Computed values

LDA run on Mg2NF (P-3m1, No. 164) (remark: doubtful: the gap is so narrow that the bands may be inverted) finished: electron band mass = 0.13 m₀
PBE run on WC-type NbN (P-6m2, No. 187) finished: electronic density of states near the Fermi level (within about 0.2 eV) = 0.113 states/eV per atom, VRH shear modulus G = 213.0 GPa, Young's modulus E in the Hill approximation = 521.1 GPa, elastic modulus C11 = 565.3 GPa, elastic modulus C12 = 204.9 GPa, elastic modulus C13 = 132.1 GPa [measured: NbN (hexagonal epsilon-NbN, P63/mmc): shear modulus = 200.5 GPa (ceramic, 300 K, ultrasonic interferometry); NbN (ε, hexagonal, P63/mmc): Young's modulus = 480 GPa]
SevenNet-l3i5 (machine-learned potential) run on Ga6AlN7 (C2/m, No. 12), +0.5% isotropic strain within the (100) plane finished: E(ε) − E(0) = 0.346 meV/atom, mean in-plane stress (negative in compression) = 1.119 GPa
PBEsol+D3(BJ) run on ZnSiS3 (Cc, No. 9), ε_[001] = +3%, uniaxial finished: calculated minimum direct band gap = 2.615 eV